Computed values

intermetallic Hf3Zr (Pmm2, No. 25) by PBE => calculated energy gap 0.00 eV
Ge2SSe, nanosheet by HSEsol => calculated energy gap 1.47 eV
GeNiSiTa (Pmn2_1, No. 31) by PBEsol => calculated energy gap 0.00 eV
Pb7Bi4Se13 (lead bismuth selenide) (C2/m, No. 12), uniaxial strain ε = +1% along [100] by PBEsol => calculated energy gap 0.42 eV [experiment: unstrained Pb7Bi4Se13 (monoclinic, C2/m): band gap = 0.29 eV]
SrLaCuO4 (Cmmm), -2.4% biaxial strain in the (001) plane by r2SCAN => calculated energy gap 0.00 eV
A15 AuTa3, (110) biaxial strain, ε∥ = +3%, ε⊥ = 0 by PBEsol => calculated energy gap 0.00 eV [experiment: unstrained AuTa3 (A15, Pm-3n): band gap = 0 eV (a metal, no gap)]
HfNbTi2O8 (hafnium niobium titanium oxide) (Cmm2, No. 35), +4.5% shear deformation between [100] and [001] by PBEsol => calculated energy gap 0.00 eV
4H-SiC (P63mc), +3% biaxial strain in the (0001) plane, other dimensions held by TASK => calculated energy gap 2.84 eV [experiment: unstrained SiC (4H, P63mc): band gap = 3.26 eV (indirect)]
rutile TiO2 (P42/mnm), +3% uniaxial strain along [001], other dimensions held by HSE06 => calculated energy gap 3.30 eV [experiment: unstrained TiO2 (rutile, P42/mnm): band gap = 3.0 eV (bulk)]
LiNa5S6 (lithium sodium sulfide) (Amm2, No. 38) by LAK => calculated energy gap 1.35 eV
HfSiC2 (P63mc) by LDA => calculated energy gap 0.92 eV
zinc-blende AlP, +3.38% shear deformation between [110] and [001] by GW (G0W0@PBE) => calculated energy gap 2.09 eV [experiment: unstrained AlP (F-43m): band gap = 2.4 eV (300 K)]
Sr2HfSnO6 (strontium hafnium tin oxide) (P4/mmm, No. 123), at 4.5 GPa by PBE => calculated energy gap 2.73 eV
In2GaAlSb4 (Cm) by r2SCAN (remark: doubtful: the gap is so narrow that the bands may be crossed or inverted) => calculated energy gap 0.10 eV
SbScSeTe2, nanosheet, ε_biax = +2.4% in plane by HSE06 => calculated energy gap 1.19 eV
C40 Si2Ta (P6_422, No. 181), (11-20) biaxial strain, ε∥ = -2.25%, ε⊥ = 0 by PBEsol => calculated energy gap 0.00 eV [experiment: unstrained Si2Ta (P6222): band gap = 0 eV (a metal, no gap)]
B2CaO6Pt (R-3, No. 148), +1% equibiaxial strain in (10-10) by PBE => calculated energy gap 2.15 eV
intermetallic Fe2CoAl (P4/mmm, No. 123) by r2SCAN => calculated energy gap 0.00 eV
hexagonal Rb3Sb (P6_3/mmc, No. 194), +2.4% equibiaxial strain in (0001) by PBE0@PBE => calculated energy gap 1.24 eV [experiment: unstrained Rb3Sb (β, Fm-3m): band gap = 1.0 eV]
WSeS (P-6m2), -1.2% biaxial strain in the (0001) plane by HSE06@PBE => calculated energy gap 0.99 eV [experiment: WSeS (P3m1): optical gap = 1.9 eV (film, 1 layer, 0 K, photoluminescence)]
HfZr2TiSi4 (hafnium zirconium titanium silicide) (Pmm2, No. 25) by PBEsol => calculated energy gap 0.00 eV
AlB7P8 (P-6m2), at 2 GPa by rev-vdW-DF2 => calculated energy gap 0.00 eV
Al2AsSb (P-4m2, No. 115), P222-type ordering by HSE06 => calculated energy gap 1.39 eV
AsB6N3P2 (Cm, No. 8), (001) biaxial strain, ε∥ = +3%, ε⊥ = 0 by PBEsol => calculated energy gap 0.00 eV
Ge5S4Se4Sn3, nanosheet, ε_biax = +2% in plane by PBEsol => calculated energy gap 0.86 eV
Hf3SnO8 (Immm), on the lattice of Ti3SnO8 by HSE06 => calculated energy gap 5.22 eV
zinc-blende GeSi by HSE03 => calculated energy gap 0.97 eV [experiment: Si0.5Ge0.5 (alloy, amorphous): optical gap = 1.43 eV (film, hydrogenated a-Si,Ge:H, about 50 at.% Ge, magnetron sputtered, Tauc plot)]
GeO4Si (Cmmm, No. 65), uniaxial strain ε = -1% along [100] by GW (G0W0@PBE) => calculated energy gap 5.62 eV
Li3Sb (lithium antimonide) (Fm-3m, No. 225), -1.2% equibiaxial strain in (111) by B3LYP => calculated energy gap 1.68 eV [experiment: unstrained Li3Sb (β, Fm-3m): band gap = 1.25 eV]
monoclinic Ba2BiO6Ta, +0.5% equibiaxial strain in (001) by PBEsol => calculated energy gap 2.48 eV [experiment: Ba2BiO6Ta (R-3): band gap = 3.2 eV (film, 40 nm, optical absorption)]
HfSSe (P3m1, No. 156) by HSEsol => calculated energy gap 1.38 eV
InAlO3 (indium aluminum oxide) (P6_3/mmc, No. 194), at 6 GPa by PBE => calculated energy gap 2.36 eV